First-principles data

B1 CdS by PBE → volume per atom 20.8 Å³ per atom [experiment: CdS (F-43m): volume = 24.81 Å³/atom (diffraction)]
orthorhombic indium gallium nitride (InGa2N3) [Cmc21, No. 36], (100) slab, t_film = 5.0 Å by PBE+D3(BJ) (remark: doubtful: it includes the strain energy of another functional's geometry) → surface energy 1.97 J/m²
rhombohedral ordered Si0.5Ge2.5N4 [R-3m, No. 166] by PBE → total (electronic + ionic) dielectric constant 15.5
(11-20)-oriented P2-NaCoO2 surface, t_film = 5.9 Å by vdW-DF-cx → WF 2.95 eV
tetragonal nickel boride (Ni2B) [I4/mcm, No. 140], neutral missing B atom, simulation box of 24 atoms by PBE → average outward displacement of the defect's nearest neighbors 0.003 angstrom, maximum displacement of a host atom from its unrelaxed position 0.037 angstrom
face-centered cubic Au by PET-MAD-S 1.6 (machine-learned potential) → K0 118 GPa [experiment: bulk modulus = 167 GPa (fcc, 298 K)]
monoclinic titanium tin sulfide (TiSn2S6) [C2/m, No. 12], sheet, 1L nanosheet by PET-OMAD-S+D3(BJ) (machine-learned potential) → cleaving energy 0.57 J/m²
Hf3CoPd2Ge3 [Amm2] by LDA (remark: doubtful: it includes the strain energy of another functional's geometry) → enthalpy of formation -0.77 eV per atom